Computed values

Within DFT (r2SCAN), TbBeGe (P63/mmc) (remark: 4f moments left out) is found to have a magnetic moment of 0.0 μB per atom.
Within DFT (PBEsol), ScHfNb₄ (P3̄m1, trigonal) is found to have a magnetic moment of 0.0 μB per atom.
Within DFT (r2SCAN), CaPdCu3Bi (R3m) is found to have a magnetic moment of 0.0 μB per atom.
Within DFT (r2SCAN), Pd₄AuO₅ (P4₂/m, tetragonal) is found to have a magnetic moment of 0.0 μB per atom.
Within r2SCAN+rVV10, Lu2HfS5 (C2/m) is found to have a magnetic moment of 0.0 μB per atom.
β-MnTe₂O₅ was studied in r2SCAN+U, where its magnetic moment equals 0.0 μB per atom.
Cu₃Ti₂O₆ (C2/m, monoclinic) was studied in r2SCAN+U (remark: the magnetic order is undecided), where its magnetic moment equals 0.0 μB per atom.
ZrAsTe (P4/nmm, tetragonal) was studied in optB86b-vdW, where its magnetic moment equals 0.0 μB per atom.
GeSe (Cmc2₁, orthorhombic) was studied in r2SCAN+rVV10, where its magnetic moment equals 0.0 μB per atom.
PdAl₂O₄ (I4̄2d, tetragonal) was studied in DFT (r2SCAN), where its magnetic moment equals 0.0 μB per atom.
KBi(CO₃)₂ (P2₁, monoclinic) was studied in rev-vdW-DF2, where its magnetic moment equals 0.0 μB per atom.
SrB₂O₄ (R3̄c, rhombohedral) was studied in r2SCAN+rVV10, where its magnetic moment equals 0.0 μB per atom.
Within hybrid DFT (HSE06), La4Ge3 (I-43d) is found to have a magnetic moment of 0.0 μB per atom.
Within DFT (r2SCAN), LiGa₂ (P6₃/mmc, hexagonal) is found to have a magnetic moment of 0.0 μB per atom.
Within DFT (PBEsol), NbMo₃N₂ (P4mm, tetragonal) is found to have a magnetic moment of 0.0 μB per atom.
Within HSE06+D3, (OF2)(CF4) (Imm2) is found to have a magnetic moment of 0.0 μB per atom.
NbMoO4 (P-421m) was studied in hybrid DFT (HSE06), where its magnetic moment equals 0.0 μB per atom.
Within HSEsol, BaYTa2N5 (P4/mmm) is found to have a magnetic moment of 0.0 μB per atom.
Within DFT (r2SCAN), Sc₃Zr₂N₅ (C2/m, monoclinic) is found to have a magnetic moment of 0.0 μB per atom.
NaGaSb₄ (Pc, monoclinic) was studied in r2SCAN+rVV10, where its magnetic moment equals 0.0 μB per atom.
GaAl3O6 (R3) was studied in hybrid DFT (HSE06), where its magnetic moment equals 0.0 μB per atom.
Within r2SCAN+D4, Bi2Ge3Se6 (Cm) is found to have a magnetic moment of 0.0 μB per atom.
Within r2SCAN+rVV10, Sn₂TeS₃Cl₂ (P1, triclinic) is found to have a magnetic moment of 0.0 μB per atom.
Within DFT (r2SCAN), Al5Rh(BO3)6 (P-3) is found to have a magnetic moment of 0.0 μB per atom.
TaW₂Re (Fm3̄m, cubic) was studied in hybrid DFT (HSE06), where its magnetic moment equals 0.0 μB per atom.
When GdFe2 (Fd-3m) is measured, the saturation moment per atom is 1.309 μB (polycrystal, 5 K, SQUID magnetometry). C15 GdFe₂ (Fd3̄m, cubic) was studied in DFT (r2SCAN), where its magnetic moment equals 1.1 μB per atom.
Within DFT (r2SCAN), Er2O2Se (P-3m1) (remark: 4f moments left out) is found to have a magnetic moment of 0.0 μB per atom.
Ba₃Ag₈ (P6̄m2, hexagonal) was studied in r2SCAN+rVV10, where its magnetic moment equals 0.0 μB per atom.
Ca₃Hg₃Sb₄ (Cm, monoclinic) was studied in DFT (r2SCAN), where its magnetic moment equals 0.0 μB per atom.
Li₄CuZnGe₂ (P4̄m2, tetragonal) was studied in r2SCAN+rVV10, where its magnetic moment equals 0.0 μB per atom.
Within DFT (r2SCAN), MgZrTiB6 (P6mm) is found to have a magnetic moment of 0.0 μB per atom.
CaNb₂O₆ (P3̄, trigonal) was studied in PBE0, where its magnetic moment equals 0.0 μB per atom.